Calculations on β-yttrium disilicate(110) (5.4 Å thick layer) with PBE0@PBE yield an ionization potential (IP) of 7.82 eV.
Calculations on intermetallic TiNbMo$_2$(010) in Imm2 (8.9 Å thick layer) with PBE yield a surface energy σ of 2.38 J m⁻².
With PBE, we obtain for a neutral gallium monovacancy in zincblende gallium antimonide in F$\bar{4}$3m (calculated in a cell of 32 atoms) (remark: doubtful: the moment doesn't fit the electron count, so bands are partly filled on this k-mesh) a total spin moment per cell of 0.892 Bohr magnetons and a maximum local spin moment of 0.046 Bohr magnetons.
Experiment gives SrCoO2.5 (Ima2) an ordered moment of 3.12 μB (for Co, give or take 0.13, the larger of two, on the octahedral site, at 10 K, by neutron diffraction, on a powder). With WC, we obtain for the strontium cobalt oxide Sr$_2$Co$_2$O$_5$ in P4/mmm a maximum local spin moment of 2.182 Bohr magnetons.
Calculations on a sheet of WS3 in P4/ncc (3 layers) with LDA yield a computed bandgap energy of 1.11 eV.
With PBE+D3(BJ), we obtain for a nanosheet of antimony telluride in R$\bar{3}$m (3 monolayers) (remark: doubtful: the gap is so narrow that the bands may be inverted) a directional harmonic mean hole mass ⟨1/m$_h$*⟩⁻¹ of 0.245 m_0.
With r²SCAN+D3(BJ), we obtain for a nanosheet of BiSbTe$_3$ in R3m (2 monolayers) (remark: doubtful) an E$_{vac}$ − E$_{CBM}$ of 4.23 eV.
In experiments on Ni (fcc, Fm-3m), the mean surface energy is 2.27 J/m² (value for 0 K). With MACE-MPA-0 (machine-learned potential), we obtain for nickel(110) in Fm$\bar{3}$m (6.1 Å thick layer) a surface energy σ of 3.04 J m⁻².
Calculations on the (11-20) surface of Be2BiI in P3m1 (8.2 Å film) with PBE (remark: doubtful: it includes the strain energy of another functional's geometry) yield a surface energy σ of 0.03 J m⁻².
Calculations on a neutral S vacancy (site 2 of 4) in MgS in P63mc (48-atom cell, Mg-rich) with MACE-MPA-0+D3(BJ) (machine-learned potential) yield a formation enthalpy of 1.79 eV.
Calculations on 1T-nickel ditelluride in P$\bar{3}$m1 with rev-vdW-DF2 yield a density of states within about 0.4 eV of the Fermi energy of 0.544 states/eV per atom.
Calculations on NbW3S8 in Pmm2 with PBE+D3(BJ) yield a density of states within about 0.4 eV of the Fermi energy of 0.232 states/eV per atom.
Calculations on indium nitride(110) in F$\bar{4}$3m (14.1 Å thick layer) with PBE+D3 (remark: doubtful: it includes the strain energy of another functional's geometry) yield a surface energy σ of 1.55 J m⁻².
With PBE, we obtain for Li2TaNbO6 in I4mm (remark: doubtful: it includes the strain energy of another functional's geometry) a ΔH$_f$ of -2.57 eV/atom.
Calculations on intermetallic PtAu$_5$ in C2/m with PBE yield a minimum interatomic distance of 2.879 Å.
With PBEsol, we obtain for Ga4InAs5 in I-4 a lattice parameter along the a axis of 9.111 Å, a length of lattice vector c of 5.769 Å, a mass density of 5.328 g/cc, an average nearest-neighbour interatomic distance of 2.481 Å and a mean bond length at the In site for 4-fold coordination of 2.615 Å.
Calculations on the (110) surface of FeCoNi2 in Pmmm (4.0 Å film) with PBEsol yield a density of states within about 0.2 eV of the Fermi energy of 1.011 states/eV per atom, a DOS spin polarization near E$_F$ of -60.66 % and a maximum local spin moment of 2.771 Bohr magnetons.
With LDA, we obtain for a nanosheet of AlBCO in P3m1 (1 monolayer) (remark: doubtful) an E$_{vac}$ − E$_{CBM}$ of 3.42 eV.
Calculations on a nanosheet of indium aluminum sulfide InAlS$_3$ in Cm (3 monolayers) with revPBE+D3(BJ) yield a computed lowest direct bandgap of 1.655 eV.
Calculations on ordered Al$_{0.5}$Ga$_{0.5}$P(001) in Pmmn (14.4 Å thick layer) with LDA yield a surface energy σ of 0.77 J m⁻².
Calculations on Ga$_3$PAs$_2$(010) in Imm2 (6.0 Å thick layer) with HSE06 yield a computed bandgap energy of 1.14 eV.
Calculations on the magnesium cadmium zinc oxide MgCdZn$_2$O$_4$ in I4/mmm with PBE (remark: doubtful: the cell and its end members may not have kept one structure) yield a mixing enthalpy with respect to P4/mmm MgZnO$_2$ and P4/mmm CdZnO$_2$ of 16.41 meV per atom.
Experiment gives CuBiOTe (P4/nmm) a = 4.04, c = 9.52 Å (powder). Calculations on CuBiOTe in P4/nmm with PBEsol yield a lattice parameter along the a axis of 3.997 Å, a length of lattice vector c of 9.524 Å, a mass density of 9.082 g/cc, an average nearest-neighbour interatomic distance of 2.484 Å and a minimum interatomic distance of 2.343 Å.
As measured, bulk Cu (Fm-3m) has a band gap of 0 eV (a metal, no gap). With LDA, we obtain for hcp copper(10$\bar{1}$1) (5.9 Å thick layer) a computed bandgap energy of 0.00 eV.
With PBEsol, we obtain for ordered Sc$_{0.6}$Al$_{0.4}$N in Immm a ΔH$_f$ of -1.74 eV/atom.
Calculations on intermetallic Au$_2$CuSn(110) in P4mm (10.1 Å thick layer) with PBEsol yield a density of states within about 0.2 eV of the Fermi energy of 0.386 states/eV per atom.
Calculations on a neutral S vacancy (site 3 of 3) in Cd4S3Se in P3m1 (32-atom cell, from the pure elements) with PBEsol yield a formation enthalpy of 2.67 eV.
Calculations on the (10-10) surface of Ta2TiC3 in P-3m1 (10.8 Å film) with PBEsol yield a density of states within about 0.2 eV of the Fermi energy of 0.303 states/eV per atom.
Measurements on In (I4/mmm) find a mean surface energy of 0.63 J/m² (generally measured just below the melting point). Calculations on the (10-10) surface of In in P63/mmc (11.4 Å film) with PBE+rVV10L (remark: doubtful: it includes the strain energy of another functional's geometry) yield a surface energy σ of 0.48 J m⁻².
Calculations on the (001) surface of WSBr in F-43m (15.1 Å film) with PW91 yield an E$_{vac}$ − E$_{CBM}$ of 4.06 eV.
Calculations on a (010)-oriented surface of scandium cobalt silicide ScCoSi in Pnma (7.9 Å thick layer) with PBEsol yield a density of states within about 0.2 eV of the Fermi energy of 0.898 states/eV per atom.
In experiments on ZrN (Fm-3m), the work function is 3.9 eV. Calculations on cubic zirconium nitride(001) (18.2 Å thick layer) with PBEsol yield a WF of 2.34 eV.